crystal	symmetry	case	method	theoretical band gap [eV]	measured
monoclinic Li2PtO3	C2/m, no. 12	+1.5% uniaxial deformation along [100]	r²SCAN	2.42	unstrained Li2PtO3 (C2/m): band gap = 2.3 eV (UV-visible reflectance)
trigonal MoCo2Au2	P-3m1, no. 164	-	LDA (VWN)	0.00	-
rhombohedral PbBrI	R-3m, no. 166	at 2 GPa	r²SCAN+D3(BJ)	2.27	-
hexagonal InRuAs	P-62m, no. 189	lattice parameters set to MgRuAs values	LDA	0.00	-
BeGa2SiN4	I-42m	-	r²SCAN	3.95	-
tetragonal TiZrGe	I4/mmm, no. 139	lattice parameters set to TiVGe values	HSE	0.00	-
AuAlS2	P2/c	-	sX-LDA	1.49	-
rhombohedral ZrSe2	R-3m, no. 166	-	DD-RSH-CAM	0.90	ZrSe2 (P-3m1): optical gap = 1.2 eV (nominal composition, actually Se-deficient, optical measurements)
tetragonal VRh2Ga	P4/mmm, no. 123	-	HISS	0.00	-
trigonal HfZrPtS6	P3m1, no. 156	+2.25% (0001) biaxial strain, out-of-plane dimension fixed	M08-SO	3.69	-
orthorhombic Sr2Ru4GaGeAs2	Amm2, no. 38	-	PBEsol+DMFT	0.00	-
ZnCdSn3O8	Cm	+1.5% uniaxial strain along [010]	HSE	2.96	-
orthorhombic BaSi6N8O	Imm2, no. 44	ε_biax = -1.2% in the (001) plane	B3LYP	6.11	-
PdTeSe	P21/c	+0.8% uniaxial strain along [010]	v2-sregTM	0.00	-
rhombohedral CdHgZn2S4	R3m, no. 160	-	GGA-PBEsol	0.60	-
orthorhombic AgAlSTe	I212121, no. 24	lattice parameters set to AgGaSTe values	HSE	1.91	-
LiNaMoS4	I-4	-	GGA-PBEsol	1.48	-
monoclinic Ge2Sn2TeSSe2	Cm, no. 8	-	HSE03	0.31	-
LaHf2Zn	P4/mmm	-	r²SCAN	0.00	-
orthorhombic Rb2AuCl	Cmcm, no. 63	-	HSE	0.76	-
orthorhombic LaScO3	Pnma	+2.4% uniaxial strain along [010], other dimensions held	GW (G0W0@r²SCAN)	6.55	unstrained LaScO3 (Pnma): band gap = 6.0 eV (onset of optical conductivity)
triclinic In2BAlSb2P2	P1, no. 1	-	GGA-PBEsol	0.32	-
tetragonal HgMgC4N4S4	I-4, no. 82	-	GGA-PBEsol	2.64	-
InSb	-	-	HLE16	0.00	band gap = 0.17 eV (zincblende, 300 K)